Task: estimate the PBEsol+U result for cubic strontium titanium trioxide in Pm-3m, No. 221.
Answer: cell volume per atom 12 Å^3/atom
In the lab, SrTiO3 (Pm-3m) shows a volume of 11.85 Å³/atom (diffraction).

Q: What does SevenNet-0 (machine-learned potential) give for PbSn2C3 in P3m1 (-2% uniaxial strain along [0001])?
A: The cell volume per atom is 17 Å^3/atom.

Q: What does MEAM (force field) give for alpha-elemental iron (+1.5% (111) biaxial strain)?
A: The cell volume per atom is 12 Å^3/atom.
As measured, unstrained Fe (Im-3m) has a volume of 11.77 Å³/atom (300 K, diffraction).

Q: What does DFT-PBEsol give for monoclinic zinc rhenium sulfide (ZnReS4) in P2/m, No. 10 (under 9 GPa)?
A: The cell volume per atom is 15 Å^3/atom.

Task: estimate the SevenNet-l3i5 (machine-learned potential) result for vacancy-ordered double perovskite caesium hexachloromolybdate(IV).
Answer: cell volume per atom 33 Å^3/atom
In the lab, it shows a volume of 29.58 Å³/atom (293 K, diffraction).

Q: What does DFT-PBEsol give for Pb3HfZr2O9 in Cmmm?
A: The cell volume per atom is 14 Å^3/atom.

Q: What does optB88-vdW give for ScTaCl8 in P2 (+1% biaxial strain in the (001) plane)?
A: The cell volume per atom is 26 Å^3/atom.

Task: estimate the DFT-PBEsol result for rock salt sodium bromide in Fm-3m, No. 225.
Answer: cell volume per atom 26 Å^3/atom
Measurements on it find a volume of 26.64 Å³/atom (diffraction).